Computed values

At the LDA level, Sc2In2GaN5 (R3m) (+1.5% biaxial strain in the (0001) plane) shows an atomic volume of 11.4 Å³/atom.
In experiments on unstrained ZnS (15-layer polytype, R3m), the volume is 19.85 Å³/atom (diffraction). At the Stillinger-Weber (force field) level, 15R-ZnS (+1% axial strain in the [1-100] direction) shows an atomic volume of 19.8 Å³/atom.